## strontium rhodium phosphide (SrRh6P4) (P-6m2)
r2SCAN results
color coordinate L*: 76
CIE a*: 1
b*: -3
CIELAB chroma C*: 3

## thallium lead vanadium fluoride (Tl2PbV3F12) (C2/m)
r2SCAN+U results
6s orbital population per Tl atom (occupied states): 1.9
EF-referenced center of mass of the occupied Tl 6s partial DOS: -5.07 eV
6p orbital population per Tl atom (occupied states): 0.4
EF-referenced center of mass of the occupied Tl 6p partial DOS: -6.10 eV
6s orbital population per Pb atom (occupied states): 1.9
EF-referenced center of mass of the occupied Pb 6s partial DOS: -8.15 eV

## HfBi2 (I4/mcm)
r2SCAN+rVV10 results
Bader partial charge averaged over Hf sites: 1.15 e
Bader partial charge averaged over Bi sites: -0.57 e

## indium bismuth antimonide (In12Bi3Sb) (P4/mmm)
r2SCAN+rVV10 results
density of states at the Fermi level with spin-orbit coupling: 0.46 per eV per atom

## scandium titanium arsenide (ScTiAs) (P4/nmm)
r2SCAN results
(ρλ)_max (worst transport axis): 38.1 ×10⁻¹⁶ Ω m²

## Na-Bi compound Na3Bi (P-3c1)
r2SCAN+rVV10 results
splitting of the top two valence bands: 0.00 eV

## niobium ruthenium antimonide (Nb5Ru6Sb) (Immm)
r2SCAN results
reflectance at 450 nm: 59 %
reflectance at 550 nm: 59 %
reflectance at 633 nm: 59 %
reflectance at 650 nm: 59 %

## potassium sodium yttrium chloride (K2NaYCl6) (P2_1/c)
r2SCAN+rVV10 results
splitting of the top two valence bands: 0.00 eV

## SmCo(SeO3)2Cl (P-1)
r2SCAN+U results
3p orbital population per Cl atom (occupied states): 5.6
centre of gravity of the occupied Cl 3p states with respect to the top of the valence band: -2.08 eV
2p orbital population per O atom (occupied states): 4.9
centre of gravity of the occupied O 2p states with respect to the top of the valence band: -2.99 eV

## C20H28CuN10O8 (P-1)
r2SCAN+rVV10 results
ΔHf: -0.17 eV atom⁻¹

## Zr8Ga4CN3 (P-3m1)
r2SCAN results
2p orbital population per C atom (occupied states): 3.2
EF-referenced center of mass of the occupied C 2p partial DOS: -3.18 eV
2p orbital population per N atom (occupied states): 4.0
EF-referenced center of mass of the occupied N 2p partial DOS: -5.33 eV

## calcium indium fluoride (CaIn2F8) (C2/m)
HSE06 results
calculated min. direct gap: 6.25 eV
calculated band gap including spin-orbit coupling: 6.04 eV

## lead copper indium chloride (PbCuInCl6) (P-31c)
r2SCAN+rVV10 results
indium electric field gradient (Vzz): 0.67 ×10²¹ V/m²
indium electric field gradient (EFG) asymmetry parameter: 0.00
magnitude of CQ(In): 12.6 MHz
highest ν_NQR(In): 2.10 MHz
chlorine electric field gradient (Vzz): -10.4 ×10²¹ V/m²
chlorine electric field gradient (EFG) asymmetry parameter: 0.93

## cesium chromium chloride (Cs3Cr2Cl9) (P6_3/mmc)
r2SCAN+U+rVV10 results
atomic volume: 28.1 A^3/atom
experiment: volume = 28.91 Å³/atom (diffraction)

## barium iron indium oxide (Ba2FeInO6) (Fm-3m)
HSE06 results
maximum magnitude of the atomic-sphere moment μ(Fe): 2.93 μ_B

## ordered PdGe0.5Si0.5 (P2_1/m)
r2SCAN results
wavelength at the reflectance minimum: 720 nm
dip reflectivity R_dip: 50 %

## calcium silver tantalum sulfide (CaAgTaS4) (Cmcm)
r2SCAN+rVV10 results
silver electric field gradient (Vzz): -3.43 ×10²¹ V/m²
silver electric field gradient (EFG) asymmetry parameter: 0.61
calcium electric field gradient (Vzz): 0.70 ×10²¹ V/m²
calcium electric field gradient (EFG) asymmetry parameter: 0.45
magnitude of CQ(Ca): 0.688 MHz
highest ν_NQR(Ca): 0.144 MHz

## Rb8Sb2Po (Immm)
r2SCAN+rVV10 results
6p orbital population per Po atom (occupied states): 5.3
centre of gravity of the occupied Po 6p states with respect to the top of the valence band: -1.88 eV

## lithium mercury manganese bromide (Li2HgMnBr6) (R3)
r2SCAN+U+rVV10 results
electron eff. mass (ab plane): 0.51 m₀
effective electron mass in the c direction: 0.54 m₀

## yttrium zirconium manganese germanide (YZrMn4Ge4) (P4/mmm)
r2SCAN results
G-modulus: 48.9 GPa
elastic modulus: 125 GPa
Poisson coefficient: 0.28
theoretical density: 6.66 g/cm3
bulk modulus: 92.4 GPa
A^U: 0.11

## Sc-Rh-Al compound Sc4Rh3Al16 (P4/mmm)
r2SCAN results
reflectance at 450 nm: 53 %
reflectance at 550 nm: 56 %
reflectance at 633 nm: 55 %
reflectance at 650 nm: 56 %

## lithium lanthanum selenide (LiLaSe2) (R-3m)
r2SCAN+rVV10 results
ΔHf: -1.96 eV atom⁻¹

## Mg-In compound MgIn4 (I4/m)
r2SCAN results
plasma frequency ωp: 8.42 eV
root mean square (RMS) electron velocity on the Fermi surface: 13.0 ×10⁵ m/s
resistivity–mean free path product (ρλ): 9.60 ×10⁻¹⁶ Ω m²
smallest intraband plasma frequency: 8.27 eV
largest principal value of ωp: 8.73 eV
ρλ product along the best axis: 9.19 ×10⁻¹⁶ Ω m²

## potassium vanadium tungsten oxide (K2VW3O12) (C2/m)
HSE06 results
calculated band gap: 2.36 eV